Computed values

- MgSO4·H2O in C2/c: HSE06 volume 10 Å³/atom [observed: volume = 9.88 Å³/atom (diffraction)]
- rhombohedral CsVF3 in R-3m, no. 166: r2SCAN+U volume 17 Å³/atom
- monoclinic Rb2Sn2O3 in C2/m, no. 12: PBE volume 25 Å³/atom [observed: Rb2Sn2O3 (R-3m): volume = 23.07 Å³/atom (diffraction)]
- Ac2NiCoO6 in P4/mmm: r2SCAN+U volume 12 Å³/atom
- tetragonal Ti2TaCo6Ge3 in I4/mmm, no. 139: r2SCAN volume 13 Å³/atom
- orthorhombic CaPt(CN)2 in Immm, no. 71: r2SCAN volume 17 Å³/atom
- monoclinic RbScSnO4 in Pm, no. 6: HSE06 volume 17 Å³/atom
- Hf3IrPt2Sn3 in Imm2, no spin: PBE volume 22 Å³/atom
- orthorhombic Ba4MnO5 in Pmmn, no. 59: r2SCAN volume 19 Å³/atom
- α-bismuth ferrite: PBE volume 13 Å³/atom [observed: volume = 12.36 Å³/atom (296 K, diffraction)]
- orthorhombic chromium(II) iodide (CrI2) in Immm, no. 71: r2SCAN+rVV10 volume 39 Å³/atom [observed: CrI2 (Cmc21): volume = 33.43 Å³/atom (diffraction)]
- tetragonal Zr4Ru4Ir3As6 in I4/mmm, no. 139: PBE volume 16 Å³/atom